DFT results

PW91 predicts that FeCuZn4 [No. 191] has a D(E) averaged from about 0.2 eV below to about 0.2 eV above EF of 0.534 states/eV per atom, a spin polarisation of the electronic states near the Fermi level of -58.75 % and a maximum spin magnetic moment on a single atom of 2.402 Bohr magnetons.
DFT (LDA) gives K2SnGeCl6 [No. 6] (+0.75% biaxial strain parallel to (100)) a calculated direct band gap of 3.065 eV.
rVV10 predicts that anatase HfO2 has an arithmetic mean of the Voigt and Reuss shear moduli of 48.22 GPa, an E_Hill of 133.0 GPa, a C11 of 355.2 GPa, a C12 of 99.27 GPa and a C13 of 137.7 GPa. Measurements on HfO2 (P21/c) find a shear modulus of 109.2 GPa (powder, sonic resonance at room temperature). Measurements on HfO2 (monoclinic, P21/c) find a Young's modulus of 240 GPa (298 K).
SevenNet-0 (machine-learned potential) predicts that GeLaYO4 [No. 107] has a C11 of 170.5 GPa, a C12 of 66.34 GPa, a C13 of 5.31 GPa, a C33 of 124.1 GPa and a C44 of -50.03 GPa.
PET-OMAD-S (machine-learned potential) gives α-LaC2 an atomic volume of 16.6 Å³/atom. As measured, LaC2 (I4/mmm) has a volume of 16.95 Å³/atom (diffraction).
PET-OMAD-S (machine-learned potential) predicts that AuSn8Sb [No. 21] (-0.8% biaxial strain parallel to (001)) has an atomic volume of 26.4 Å³/atom.
DFT (PBEsol) gives CoNi3GeSi3 [No. 6] (1.5 GPa) a longest center-to-vertex distance in the Ge coordination polyhedron of 2.650 Å and a ΔV/V of -0.798 %.
PET-MAD-S 1.6 (machine-learned potential) predicts that Ga7Te10 [No. 155] (-1% biaxial strain parallel to (0001)) has a strain energy per atom of 0.960 meV/atom and an average in-plane stress (tensile positive) of -0.502 GPa.
DFT (PBE) predicts that Co2Si-type Ni2Ge has a unit-cell parameter a of 5.158 Å, a b of 3.839 Å, a c-axis length of 7.274 Å, a density of 8.762 g cm⁻³, a mean nearest-neighbour (NN) spacing of 2.393 Å and a shortest Ni–neighbor distance in the first coordination shell of 2.375 Å.
DFT (PBE) gives Ga2Al2N3As [No. 6] (remark: doubtful: it includes the strain energy of another functional's geometry) an E_f of -0.47 eV/atom.
DFT (PBEsol) predicts that Ag2S [No. 224] has an atomic volume of 25.2 Å³/atom. Experimentally, Ag2S (P21/c) has a volume of 17.97 Å³/atom (diffraction).
DFT (r2SCAN) gives Ag3Cu3Sn2 [No. 6] (-0.75% biaxial strain parallel to (001)) a calculated energy band gap of 0.00 eV.